First-principles data

Formula; Space group; System; Functional; Remark; Result; experiment
Co5Mo; No. 65; in the unit cell of MoPd5; MACE-MPA-0 (machine-learned potential); without LO-TO splitting; maximum zone-center phonon frequency (no LO-TO splitting) 111 1/cm; -
MgBi2O6; P42/mnm; -; HSE06; -; calculated VBM–CBM gap 1.04 eV; band gap 1.66 eV (trirutile, powder, UV-Vis diffuse reflectance)